{"compound": "CsCl-type HgLa", "method": "DFT (PBE)", "a-axis lattice constant [Å]": 3.914, "lab value": "a = 3.864 Å (CsCl type)"}
{"compound": "MnLi2O2(0001) slab", "space_group": "P-3m1, No. 164", "system": "film thickness 5.2 Å", "method": "PBEsol+U", "maximum site-projected spin moment [Bohr magnetons]": 4.548}
{"compound": "Sn2GeSeTe2(11-20) slab", "space_group": "P3m1, No. 156", "system": "film thickness 8.5 Å", "method": "SCAN", "remark": "doubtful: it includes the strain energy of another functional's geometry", "surface formation energy [J m-2]": 0.25}
{"compound": "alpha-GeSe", "space_group": "Pnma", "system": "sheet, 4 layers", "method": "DFT-LDA", "valence band maximum below the vacuum level [eV]": 4.46, "lab value": "GeSe (orthorhombic (GeS-type, Pnma)): ionisation energy 5.47 eV (photoemission)"}
{"compound": "ZnHgCd3Te5(0 1 0) slab", "space_group": "Cm, No. 8", "system": "film thickness 4.5 Å", "method": "DFT (PBEsol)", "theoretical E_gap [eV]": 1.86}
{"compound": "O'3-NiNaO2(1 0 0) slab", "space_group": "C2/m, No. 12", "system": "film thickness 7.5 Å", "method": "HSE03", "maximum site-projected spin moment [Bohr magnetons]": 0.911}
{"compound": "LaTiAl4", "space_group": "P6/mmm", "method": "DFT (r2SCAN)", "volume per atom [Å^3/atom]": 20.1}
{"compound": "zinc-blende InSb(1 1 0) slab", "space_group": "F-43m, No. 216", "system": "film thickness 4.7 Å", "method": "DFT (PBEsol)", "valence band maximum below the vacuum level [eV]": 4.71, "lab value": "ionisation energy 4.77 eV (single crystal, (110) face, 300 K, p-type, 5e14 cm-3, photoelectric emission)"}
{"compound": "B2 YIr", "space_group": "Pm-3m", "system": "(110) surface, 19.1 Å film", "method": "DFT-LDA", "remark": "doubtful", "density of states N(E) averaged over approximately EF ± 0.2 eV [states/eV per atom]": 0.574}
{"compound": "SnPbSe2(11-20) slab", "space_group": "R-3m, No. 166", "system": "film thickness 6.4 Å", "method": "DFT (PBE)", "remark": "doubtful: it includes the strain energy of another functional's geometry", "surface formation energy [J m-2]": 0.46}
{"compound": "AlGa2As3(11-20) slab", "space_group": "P3m1, No. 156", "system": "film thickness 6.1 Å", "method": "DFT (r2SCAN)", "valence band maximum below the vacuum level [eV]": 5.38}
{"compound": "AgAu2", "system": "(0001) thin film, approx. thickness: 14 Å, orientation: {111} (parent cubic basis), substitution: Li for outermost Au", "method": "DFT (PBEsol)", "density of states N(E) averaged over approximately EF ± 0.2 eV [states/eV per atom]": 0.365}